Calculated properties

Within r2SCAN, Mn13Fe2 (space group P-1) is found to have a largest atomic magnetic moment of 3.71 μ_B, a J_s of 0.00 T and an abs((N_↑ − N_↓)/(N_↑ + N_↓)) at E_F of 0.00 %.
ThFeCo4 (space group P-6m2) was studied in r2SCAN, where its largest atomic magnetic moment equals 2.78 μ_B, its J_s equals 1.12 T and its abs((N_↑ − N_↓)/(N_↑ + N_↓)) at E_F equals 78.7 %.
Within r2SCAN, UMg3Ni8 (space group R3m) (no spin) is found to have a ρ of 8.21 g/cm^3, a cohesive energy (E_coh) of 4.17 eV atom⁻¹ and a N(E_F) of 0.74 per eV per atom.
The (011) surface of Lu6Ni2Ga (space group Immm) (no spin) was studied in r2SCAN, where its work function φ equals 3.37 eV.
LiAlGeS4 (space group I-4) was studied in r2SCAN+rVV10, where its atomic volume equals 21.0 Å^3/atom.
Within r2SCAN, La3Th3Si4 (space group Amm2) is found to have a calculated bandgap of 0.00 eV.
Within r2SCAN, L12 ScGa3 is found to have a calculated bandgap of 0.00 eV. Experiment gives it a band gap of 0 eV (a metal, no gap).
Within r2SCAN+rVV10, Cu3Ga3Te4Se2 (space group C2) is found to have an atomic volume of 25.1 Å^3/atom.
The (112) face of infinite-layer SrFeO2 was studied in r2SCAN (remark: may be polar), where its E_surf equals 1.48 J m⁻².
The (211) surface of La2Au2Cd (space group P4/mbm) was studied in r2SCAN, where its E_surf equals 0.87 J m⁻².
Within r2SCAN, SrP3 (space group C2/m) is found to have an E_f of -0.78 eV atom⁻¹.
Within r2SCAN+U, FeO (space group C2/c) is found to have a total magnetic moment per atom of 0.00 Bohr magnetons per atom.
Within r2SCAN, the (010) face of Sm3Co2Ge3 (space group Cmcm) is found to have an E_surf of 0.85 J m⁻².
Within derived from r2SCAN and from AFQMC on cohesion (with the RPA's size correction), Li5PS (space group P63/mmc) is found to have an AFQMC cohesive energy density of 0.2098 eV/Å³.
SrZn2 (space group Imma) was studied in r2SCAN, where its ρ equals 5.18 g/cm^3, its ΔE vs. competing phases equals -11 meV/atom, its cohesive energy (E_coh) equals 1.83 eV atom⁻¹ and its N(E_F) equals 0.52 per eV per atom.
The (010) face of CsDyCdSe3 (space group Cmcm) was studied in r2SCAN+rVV10 (remark: 4f levels left out), where its E_vac − E_VBM equals 3.13 eV.
LaGaO3 (space group Pm-3m) was studied in r2SCAN, where its atomic volume equals 11.7 Å^3/atom. Experimentally, LaGaO3 (Pnma) has a volume of 11.78 Å³/atom (diffraction).
scheelite-type BaMoO4 (space group I4_1/a) was studied in AFQMC on the volume (with the RPA's size correction), where its bulk modulus from auxiliary-field quantum Monte Carlo equals 71.1 GPa, its equilibrium volume V_0 from auxiliary-field QMC equals 16.50 Å^3/atom and its AFQMC volume correction equals -1.6 %. Experimentally, BaMoO4 (I41/a) has a bulk modulus of 56 GPa (scheelite, high-pressure synchrotron powder X-ray diffraction) and a volume of 16.67 Å³/atom (298 K, diffraction).
Within AFQMC on cohesion (with the RPA's size correction), Li2BeI4 (space group I-4) is found to have an AFQMC cohesive energy of 2.884 eV atom⁻¹ and a fraction of the cohesive energy due to electron correlation of 31 %.
TaRu3 (space group P-6m2) was studied in r2SCAN, where its atomic volume equals 14.6 Å^3/atom.
Eu2HoTaO6 (space group P21/c) was studied in r2SCAN (remark: 4f moments left out), where its total magnetic moment per atom equals 0.00 Bohr magnetons per atom.
Within r2SCAN, LiCaP (space group Pnma) is found to have a bulk modulus B of 51 GPa.
β-Ca2SiO4 was studied in r2SCAN, where its total magnetic moment per atom equals 0.00 Bohr magnetons per atom.
Within r2SCAN+rVV10, NaPF6 (space group Fm-3m) is found to have a ρ of 2.44 g/cm^3, a ΔE vs. competing phases of 19 meV/atom and a cohesive energy (E_coh) of 4.22 eV atom⁻¹. As measured, it has a density of 2.505 g/cm³ (cubic).
Ba3AlSb3 (space group Cmce) was studied in G0W0 with the Wannier-Mott model (from r2SCAN) (remark: with the binding by the Wannier-Mott model), where its calculated optical gap E_opt from G_0W_0 plus the Bethe-Salpeter equation equals 1.21 eV and its energy of the lowest-lying direct excitonic state at the G₀W₀+BSE level equals 1.21 eV.
Within r2SCAN, Y2Ir2Si (space group Immm) is found to have a bulk modulus B of 130 GPa.
MnAlB (space group Cmcm) was studied in r2SCAN, where its atomic volume equals 10.5 Å^3/atom.
TlBiTe2 (space group R-3m) was studied in r2SCAN+rVV10, where its total magnetic moment per atom equals 0.00 Bohr magnetons per atom.
Within r2SCAN, Mn24Fe5 (space group Fmm2) is found to have an atomic volume of 13.7 Å^3/atom.
Within r2SCAN, the (310) face of CsCl-type TiAl is found to have a work function φ of 4.01 eV.
Sr2P2Se6 (space group P21/c) was studied in HSE06, where its calculated minimum direct band gap equals 3.20 eV.
MnIr8 (space group I4/mmm) was studied in r2SCAN, where its total magnetic moment per atom equals 0.13 Bohr magnetons per atom.